[r2SCAN+D3(BJ)] C6N6O3 (space group P21/c), at 2 GPa: V/N = 11.5 A^3/atom; vs measured: C6N6O3 (P21/c) at ambient pressure: volume = 13.90 Å³/atom (293 K, diffraction)
[r2SCAN] CsLi2Br3 (space group P-4m2): V/N = 30.0 A^3/atom
[r2SCAN] Rh2O3(II)-type Fe₂O₃, -0.75% biaxial strain in the (100) plane: V/N = 9.9 A^3/atom; vs measured: unstrained Fe2O3 (R-3c): volume = 10.06 Å³/atom (diffraction)
[rev-vdW-DF2] BiN2F5 (space group Immm) (remark: doubtful: two programs disagree under rev-vdW-DF2): V/N = 17.9 A^3/atom
[PBEsol] CsRbNiCl₅ (space group Imm2, No. 44): V/N = 29.9 A^3/atom
[MACE-MPA-0 (machine-learned potential)] B19 VPt (space group Pmma, No. 51): V/N = 14.3 A^3/atom; vs measured: VPt (P4/mmm): volume = 14.08 Å³/atom (diffraction)
[MACE-MPA-0 (machine-learned potential)] TiMnFePt (space group F-43m, No. 216), +0.75% biaxial strain in the (001) plane: V/N = 14.3 A^3/atom
[PBEsol] L12 Ni3Sn (space group Pm-3m): V/N = 12.4 A^3/atom; vs measured: volume = 13.03 Å³/atom (diffraction)